Computed values

We ran r2SCAN+D4 on tetragonal Cu2Rb2S4Ti (space group P42/mcm, no. 132) and found that its calculated smallest direct gap is 2.09 eV. When cristobalite-type BO4P (using the r²SCAN-relaxed structure) is calculated with PBE0, the calculated smallest direct gap is 10.53 eV. We ran vdW-DF-cx on orthorhombic F3Sb (space group Ama2, no. 40) and found that its unit cell dimension a is 7.139 Å, its b-axis length is 7.450 Å and its c-axis length is 4.943 Å. Measurements on it find a = 7.26, b = 7.46, c = 4.95 Å (diffraction, on the paper's own axes). When monoclinic Al6BeO10 (space group P21/c, no. 14) is calculated with rVV10, the unit cell dimension a is 9.034 Å, the b-axis length is 14.003 Å, the c-axis length is 9.674 Å and the lattice parameter β is 90.02 °.